DFT results

revPBE+D3 run on rutile TiO2 (space group P42/mnm) finished: lattice parameter a = 4.604 angstrom, lattice parameter c = 2.956 angstrom; vs measured: a = 4.594, c = 2.962 Å (rutile)
PBE+D3 run on seligmannite PbCuAsS3 finished: cell volume per atom = 21.9 Å³/atom; vs measured: volume = 22.44 Å³/atom (diffraction)